Computed values

When LiLa<sub>4</sub>NiO<sub>8</sub> [Cmmm] is calculated with PBE+U, the net magnetic moment is 0.1 μB per atom.
We ran LDA on InAl<sub>3</sub>O<sub>6</sub> [Cm] (constrained to the InGa<sub>3</sub>O<sub>6</sub> lattice) and found that its calculated smallest direct gap is 2.961 eV.
We ran GW (G₀W₀@PBE) on GeBiSb<sub>3</sub>Te<sub>7</sub> [P3m1] (remark: doubtful: the step to a band edge, which was taken from another method's bands, may not hold here) and found that its calculated smallest direct gap is 0.316 eV.
When GaAlP<sub>2</sub> [Pmn2<sub>1</sub>] (+3% biaxial strain in (001), no Poisson relaxation) is calculated with PBE, the energy relative to the unstrained cell is 20.12 meV/atom and the mean in-plane stress, positive in tension is 4.845 GPa.
When B<sub>6</sub>PN<sub>5</sub> [P31m] is calculated with PET-OMAD-S (machine-learned potential), the volume is 7 Å³ per atom.
When ScZn2SbO6 [Fm-3m] is calculated with PBEsol, the volume is 12 Å³ per atom.
When MoN (P63mc) is measured, the volume is 10.01 Å³/atom (diffraction). We ran SCAN on WC-type MoN [P-6m2] and found that its volume is 10 Å³ per atom.
We ran PBE+U on LiGd<sub>2</sub>RuO<sub>6</sub> [P2<sub>1</sub>/c] and found that its largest spin moment on one atom is 6.840 μB.
In the lab, Ti0.5Si0.5O2 (alloy) shows a static permittivity of 23 (sol-gel film calcined at 600 C, 0.5 kHz to 13 MHz, approximate). When TiSiO4 [Cmmm] is calculated with PBEsol (remark: doubtful), the static dielectric constant is 103.
When ZnCdHgSe<sub>3</sub> [P3m1] is calculated with PBEsol, the shear modulus (Hill average) is 17.12 GPa, the Young's modulus (Hill average) is 46.46 GPa, the elastic constant C11 is 78.75 GPa, the elastic constant C12 is 40.80 GPa, the elastic constant C13 is 38.89 GPa and the elastic constant C33 is 94.28 GPa.
When BaSnS<sub>3</sub> [R3m] is calculated with PET-OMat-S (machine-learned potential), the volume is 26 Å³ per atom.
We ran MACE-MPA-0 (machine-learned potential) on IrAgNiAl<sub>9</sub> [P4mm] and found that its lowest optical phonon at the zone centre (negative if imaginary) is 31.23 cm⁻¹.
When BaSrPCl [P4/mmm] is calculated with PBEsol, the elastic constant C33 is 110.2 GPa, the elastic constant C44 is 14.42 GPa, the Poisson's ratio (Hill average) is 0.257, the longitudinal speed of sound in a polycrystal is 4.220 km/s, the transverse speed of sound in a polycrystal is 2.415 km/s and the elastic Debye temperature is 256.3 K.
We ran r²SCAN on HgZnS<sub>2</sub> [Cm] ((001)-plane biaxial strain: -0.8%) and found that its calculated band gap is 0.9 eV.
As measured, PbSnO3 (Fd-3m) has a volume of 15.39 Å³/atom (diffraction). We ran MACE-MPA-0 (machine-learned potential) on cubic perovskite PbSnO<sub>3</sub> and found that its volume is 14 Å³ per atom.
When AuCuCl<sub>2</sub> [P3m1] is calculated with PBE, the calculated smallest direct gap is 0.219 eV.